Calculated properties

formula & symmetry & system & theory & remark & result & measured \\
\hline
NbS$_2$Se$_2$Sn & P$\bar{3}$m1 & biaxially strained by +1.2% in the (0001) plane & r2SCAN & - & computed electronic band gap 0.0 eV & - \\
BaN$_3$V & Cmcm & 4 GPa & r2SCAN & - & volume 15 A^3/atom & - \\
CdHgMgSe$_3$ & P$\bar{4}$m2 & - & DD-r2SCANH & - & computed minimum direct energy gap 1.705 eV & - \\
cubic InN & - & uniaxially strained by +1.2% along [111] & HSE06 & - & computed minimum direct energy gap 0.435 eV & unstrained InN (zincblende, F-43m): band gap = 0.61 eV (direct) \\
AsBIn$_3$Sb$_3$ & R3m & - & MACE-MPA-0 (machine-learned potential) & - & bulk modulus B 49 GPa & - \\
rock-salt CTa & Fm$\bar{3}$m & - & HISS & - & volume 11 A^3/atom & volume = 11.04 Å³/atom (diffraction) \\
Dy$_2$InOSc & P4/mmm & - & HSE06 & - & spin polarisation in the vicinity of the Fermi level -13.24 %; maximum site-projected spin moment 5.072 μB & - \\
Pt5SiAs & P4/mmm & - & PBEsol & doubtful & frequency of the lowest Γ-point optical mode (negative values denote imaginary frequencies) 31.75 cm-1 & - \\